Calculated properties

crystal  space group  case  theory  remark  result  measured
C6HI2N3O6  C2, no. 5  at 1.5 GPa  rVV10  -  electron band mass 3.00 m_e  -
Y3ScGa2Se6  Cm, no. 8  -0.8% biaxial strain in the (100) plane  HISS  -  DOS within ~0.4 eV of E_F 0.388 states/eV per atom; E(ε) − E(0) 1.088 meV/atom; average in-plane stress (tensile positive) -0.887 GPa  -
Li4H16As3PC4O12  P1, no. 1  -  HISS  -  calculated smallest direct gap 7.596 eV  -
La3Pd2  I4/mmm, no. 139  -  DFT (PBEsol)  -  mass density 8.250 g/cm3; mean distance to the closest neighbouring atom 3.087 Å; lattice parameter a 3.690 Å; c-axis lattice parameter 18.61 Å; mean Pd-site bond distance (CN = 8) 3.125 Å  -
Be2Si2P3As  P1  P1 order with 58% unlike pairs  hybrid DFT (HSE06)  -  calculated band gap E_g 1.1 eV  -
C5N4  R3c, no. 161  +1% biaxial strain in the (11-20) plane  rev-vdW-DF2  doubtful  electron band mass 2.34 m_e  -
half-Heusler YNiBi  F-43m  -  TASK  -  calculated smallest direct gap 1.091 eV  -
L10 AuCu  P4/mmm, no. 123  -  EAM (force field)  doubtful: it relaxed to a cell whose proportions differ from the given one's by over 8%  mean atomic volume 14 Å3/atom  volume 14.39 Å³/atom (diffraction)
Ta4Nb7  P-1, no. 2  at 12 GPa  DFT (r2SCAN)  -  maximum first-shell bond length around tantalum 2.829 Å; volume strain ε_V -5.661 %  -
LiTlGeF6  F-43m, no. 216  -  r²SCAN+rVV10  -  mean atomic volume 14 Å3/atom  -
ZnPb4Te2Se3  Cm, no. 8  -  hybrid DFT (HSE06)  -  calculated band gap E_g 1.0 eV  -
Y3LuC3  Cc, no. 9  -  DFT (PBEsol)  -  calculated band gap E_g 0.3 eV  -
MnRu2Co3  C2/m  -  DFT (PBEsol)  doubtful  DOS within ~0.2 eV of E_F 1.417 states/eV per atom; spin polarization near E_F 0.13 %; largest atomic spin magnetic moment 0.949 Bohr magnetons  -
BiGaSO6  P312  -  DFT (PBEsol)  -  lowest Γ-point phonon frequency excluding acoustic modes (imaginary reported as negative) 91.36 cm-1; mean clamped-ion dielectric constant 5.200; zero-frequency electronic refractive index (directional average) 2.280; optical anisotropy Δn (n_e − n_o) 0.060  -
ScPt2Ga  Cmcm, no. 63  -  DFT (LDA)  doubtful: it includes the strain energy of another functional's geometry  formation energy -1.0 eV per atom  -
La2Fe4RhB4  Fmmm, no. 69  -  PBEsol+SOC  -  net magnetic moment μ 0.2 μB per atom  -
LaAu2Li2  I4/mmm, no. 139  -1.6% biaxial strain in the (001) plane  TM  -  DOS within ~0.2 eV of E_F 0.472 states/eV per atom; E(ε) − E(0) 3.180 meV/atom; average in-plane stress (tensile positive) -1.475 GPa  -
HfCo6Sn  P4/mmm, no. 123  -  DFT (LDA)  -  DOS within ~0.2 eV of E_F 1.606 states/eV per atom; spin polarization near E_F -51.33 %; largest atomic spin magnetic moment 1.089 Bohr magnetons  -
SrNiPdSi  P6_3mc, no. 186  -  DFT (PBEsol)  -  calculated band gap E_g 0.0 eV  -
PbI2  Pnma, no. 62  -  DD-RSH-CAM  -  calculated smallest direct gap 3.466 eV  PbI2 (P-3m1): band gap 2.32 eV (298 K, direct)
Zr2CrN  P63/mmc  -  optPBE-vdW  not the ground state  calculated band gap E_g 0.0 eV  -
Hg4S2SeTe  P-4m2, no. 115  -  revTPSS  -  formation energy -0.1 eV per atom  -
Fe3CoNi8  Cmmm, no. 65  -  DFT (PBEsol)  -  formation energy -0.1 eV per atom  -
CaB2Te4  I4/m, no. 87  -  PET-OMAD-S (machine-learned potential)  -  Hill shear modulus 12.01 GPa; E_VRH 31.72 GPa; c11 58.03 GPa; c12 22.89 GPa; c13 5.87 GPa; c33 80.02 GPa  -